Simulation summary

Within DFT (PBEsol), Pd$_6$NiBi (P4/mmm) (+1% uniaxial strain along [001]) is found to have a V/N of 15.2 A^3/atom.

Within SevenNet-l3i5 (machine-learned potential), NbMo$_2$Mn$_6$Si$_3$ (C2/m) is found to have a V/N of 12.5 A^3/atom.

Within PET-MAD-S 1.6 (machine-learned potential), Ga$_2$AlAsN$_2$ (C222$_1$) is found to have a V/N of 14.3 A^3/atom.

In experiments on Br (Cmce), the volume is 32.57 Å³/atom (123 K, diffraction). Within PET-MAD-S 1.6+D3(BJ) (machine-learned potential), Br (bromine) (Fmmm) (remark: doubtful: it relaxed to a cell whose proportions differ from the given one's by over 8%) is found to have a V/N of 33.6 A^3/atom.